DFT results

When SrSm2FeSe5 (I4/mcm) is calculated with r2SCAN, the ρ is 6.15 g/cm^3 and the energy relative to competing phases is 98 meV atom⁻¹.

We ran r2SCAN on IrPSe (110) (P2_13) and found that its surface energy σ is 1.80 J m⁻².

When RbDyO2 (R-3m) is calculated with r2SCAN, the formation energy from the elements is -2.98 eV/atom.

When Zn2AlO2N (Cmc2_1) is calculated with derived from HSE06, and from the study of doping limits (r2SCAN, against HSE06's band edges), the separation of the n-type and p-type Fermi-level pinning energies is 1.05 eV.

When a neutral missing Cd atom (v_Cd) in Cd2ZnS3 (Cc) (Cd-rich chemical potentials) is calculated with r2SCAN+rVV10, the E_f is 4.21 eV.

When interstitial Cl in Sc5WRu6 (Cmmm) is calculated with r2SCAN, the binding energy of a single interstitial Cl atom is -1.75 eV, the excess volume of the cell with one added Cl atom over the pristine cell is 23.7 Å3 and the change in total cell magnetisation on addition of one chlorine atom is 0.00 Bohr magnetons.

We ran r2SCAN+U on a neutral missing O atom (v_O) in Sr2FeUO6 (P2_1/c) (O-rich chemical potentials) and found that its E_f is 4.24 eV.

When Sc2Mo (001) (P4/nmm) is calculated with RPBE, the adsorption energy of atomic oxygen at the GGA-RPBE level is -3.31 eV, the adsorption energy of atomic carbon at the GGA-RPBE level is 0.15 eV and the DFT-RPBE ΔΔE_ads(C − O) is 3.47 eV.

We ran HSE06+D3 on Cu3SbTe4 (I-42m) and found that its net magnetic moment μ is 0.00 μ_B/atom.

We ran r2SCAN on the (121) surface of GdZn2 (Imma) and found that its electron work function is 3.58 eV.

We ran HSEsol on Ca4Zr3V8TcO32 (Fmm2) and found that its calculated electronic band gap is 2.80 eV.

When In3GaO6 (R-3) is calculated with r2SCAN, the ρ is 6.93 g/cm^3, the energy relative to competing phases is 19 meV atom⁻¹ and the atomisation energy per atom is 4.57 eV/atom.

We ran B3LYP on CdSe (Fm-3m) and found that its formation energy from the elements is -0.57 eV/atom. Experimentally, CdSe (P63mc) has a formation enthalpy of -140 kJ/mol (298 K, thermochemical tables).

When interstitial Na (Na_i) in Hg3CdTe4 (P-43m) is calculated with r2SCAN+rVV10 (remark: sensitive to the k-mesh), the binding energy of a single interstitial Na atom is 0.67 eV and the insertion voltage for a single Na atom is 0.67 V.

When SrCu2O4 (I4_1/a) is calculated with PBEsol, the net magnetic moment μ is 0.00 μ_B/atom.

We ran LDA on La5Si3 (0001) (P6_3/mcm) and found that its electron work function is 2.56 eV.

When CrZr7(P2O7)8 (P-1) is calculated with PBEsol (remark: the magnetic order is undecided), the net magnetic moment μ is 0.03 μ_B/atom.

We ran r2SCAN on ZnGaPS (P3m1) and found that its rigidity modulus is 46 GPa and its E-modulus is 116 GPa.

We ran r2SCAN on LaCuSn (P6_3/mmc) and found that its mean atomic volume is 25.2 Å³ per atom.

When Bi2GeTe4 (R3m) is calculated with HSE06 (remark: without spin-orbit coupling), the calculated electronic band gap is 0.60 eV. In the lab, Bi2GeTe4 (trigonal, R-3m) shows a band gap of 0.19 eV.

When CuCrP2Te6 (C2) is calculated with HSE06, the calculated electronic band gap is 0.66 eV.

We ran r2SCAN on HfBi (041) (Cmcm) and found that its electron work function is 4.13 eV.

We ran r2SCAN on CrUO4 (102) (Pbcn) and found that its surface energy σ is 1.49 J m⁻².

We ran r2SCAN+rVV10 on Au2Al2TeSe3 (C2) and found that its net magnetic moment μ is 0.00 μ_B/atom.